First-principles data

We ran r2SCANh on Zn2SiS4 in I-42m and found that its magnetization M is 0.0 Bohr magnetons per atom. We ran Boltzmann equation in r2SCAN+rVV10 on CaPb2O3 in Pnma and found that its relative coherence contribution to the lattice thermal conductivity at 300 K (BTE, r2SCAN) is 4.09 %, its ratio of maximum to minimum directional lattice thermal conductivity at 300 K from the Boltzmann transport equation with the r2SCAN functional is 4.63, its worst-direction phonon thermal conductivity kph at 300 K (Boltzmann transport, r2SCAN) is 1.41 W m-1 K-1, its mean relative spectral width of the phonon modes at 300 K from Boltzmann transport theory at the r²SCAN level is 2.62 % and its r²SCAN+rVV10 κl,avg at T = 300 K is 3.89 W m-1 K-1. We ran r2SCAN+rVV10 on Hf3GaN in #63 and found that its bandwidth of hyperbolic dispersion is 0.00 eV, its chroma C* is 4, its CIELAB L* is 75, its a* (CIE 1976 L*a*b*) is -1, its CIE b* is 4 and its minimum ħω_p over polarizations is 2.43 eV. When Sc4AsSe2 in #63 is calculated with r²SCAN, the bandwidth of hyperbolic dispersion is 0.00 eV, the chroma C* is 11, the CIELAB L* is 70.3, the a* (CIE 1976 L*a*b*) is -3, the CIE b* is 11 and the minimum ħω_p over polarizations is 1.98 eV. We ran r2SCANh on CaSnSiO5 in #15 and found that its average volume per atom is 12 Å³ per atom. In the lab, it shows a volume of 12.17 Å³/atom (diffraction). We ran r2SCAN+U on AgMn(PO4)2 in #14 and found that its formation energy per atom is -1.9 eV atom⁻¹. When GaS in #160 is calculated with a calculation of effective masses (r2SCAN on HSE06+D3's structure, without spin-orbit coupling), the conduction-band density of states effective mass is 1.28 m_0, the valence-band DOS effective mass is 0.90 m_0, the mean hole effective mass mh* is 0.48 m_0, the closest approach in energy of the next band to the lowest conduction band in the vicinity of the CBM is 0.65 eV, the electron effective mass in the lightest direction is 0.42 m_0 and the electron effective mass in the heaviest direction is 0.51 m_0. When CdPo in #216 is calculated with r2SCAN+rVV10, the mass per unit volume is 7.08 g/cc, the formation energy ΔEcp relative to the most competing phases is -179 meV atom⁻¹, the cohesive energy Ec is 2.19 eV atom⁻¹ and the D(EF) is 0.002 per eV per atom. Experiment gives CdPo (F-43m) a density of 7.2 g/cm³ (sphalerite). When GdVO4 in I41/amd is calculated with Boltzmann equation in r2SCAN+U, the κC/(κP + κC) at T = 300 K (r2SCAN+U phonon BTE) is 4.41 % and the mean phonon Γ/ω at 300 K (r2SCAN+U BTE) is 1.96 %. When CuAl2Se4 in #82 is calculated with LDA, the average volume per atom is 22 Å³ per atom. When SrCaSn in Pnma is calculated with G0W0@r2SCAN, the calculated G0W0 direct quasiparticle gap is 0.81 eV. We ran r²SCAN on Ag4GeO4 in #86 and found that its κph,a (300 K, r2SCAN BTE) is 0.97 W m-1 K-1, its component of the lattice thermal conductivity tensor along b at 300 K (DFT-r2SCAN, BTE) is 0.97 W m-1 K-1, its c-axis phonon thermal conductivity κph at T = 300 K (Boltzmann transport equation, r²SCAN meta-GGA) is 0.60 W m-1 K-1, its cutoff MFP giving half of the total lattice thermal conductivity at 300 K by the BTE with the r2SCAN meta-GGA is 2.8 nm, its isotope-pure κph at T = 300 K, averaged over directions (BTE, r2SCAN) is 0.85 W m-1 K-1 and its r2SCAN BTE 4ph share of heat-carrying phonon scattering at T = 300 K is 24.0 %. We ran isotropic Eliashberg theory in r2SCAN on Pd5InP in #123 and found that its Tc obtained from the isotropic Eliashberg equations with the r²SCAN functional is 0.0 K. When zinc-blende HgSe in F-43m is calculated with r2SCAN+rVV10, the T_vis (daylight, 10 nm thick film) is 43 %, the plasmonic figure of merit −ε′/ε″ at 633 nm is 0.00, the reflectivity at 633 nm is 32 %, the ΔR between polarizations at 633 nm is 0 points and the redness minus yellowness (a* − b*) is -8.1. We ran r²SCAN on La(CN2)Cl in #11 and found that its κph,a (300 K, r2SCAN BTE) is 4.01 W m-1 K-1, its component of the lattice thermal conductivity tensor along b at 300 K (DFT-r2SCAN, BTE) is 4.24 W m-1 K-1, its c-axis phonon thermal conductivity κph at T = 300 K (Boltzmann transport equation, r²SCAN meta-GGA) is 2.83 W m-1 K-1, its cutoff MFP giving half of the total lattice thermal conductivity at 300 K by the BTE with the r2SCAN meta-GGA is 17.4 nm, its isotope-pure κph at T = 300 K, averaged over directions (BTE, r2SCAN) is 3.69 W m-1 K-1 and its r2SCAN BTE 4ph share of heat-carrying phonon scattering at T = 300 K is 6.7 %. When Zr3AlO in #63 is calculated with r2SCAN with the coupling to phonons, the linear specific heat coefficient at the r2SCAN level is 7.92 mJ/(mol K²). We ran HSE on Tl3TaSe4 in #217 and found that its calculated band gap is 2.8 eV. We ran r²SCAN on the Zn3Al2 (01-18) surface in #166 and found that its specific surface energy is 0.8 J m⁻². We ran HSE06+D3 on Tl2Se in P-3m1 and found that its mass per unit volume is 8.87 g/cc and its formation energy ΔEcp relative to the most competing phases is 15 meV atom⁻¹. In the lab, Tl2Se (tetragonal, P4/n) shows a density of 9.05 g/cm³. We ran r²SCAN on the TiIrBe2 (110) surface in #225 and found that its specific surface energy is 2.5 J m⁻². We ran r²SCAN on the GePN3 (100) surface in #4 and found that its specific surface energy is 1.4 J m⁻². We ran r²SCAN on CaNi5Si2 in I4/mmm (spin-orbit: if heavy) and found that its r2SCAN logarithmically averaged phonon energy ħω_log, with the spin-orbit coupling correction if any is 18.2 meV, its λ × mean-squared phonon energy from r2SCAN (SOC correction included, if any) is 85 meV² and its pair-breaking current density in the absence of defects is 0.00 MA/cm². We ran r²SCAN on Sc5Pd2 in #66 and found that its incompressibility is 83 GPa. When Sr4Ta25O40 in #10 is calculated with r²SCAN, the average volume per atom is 13 Å³ per atom.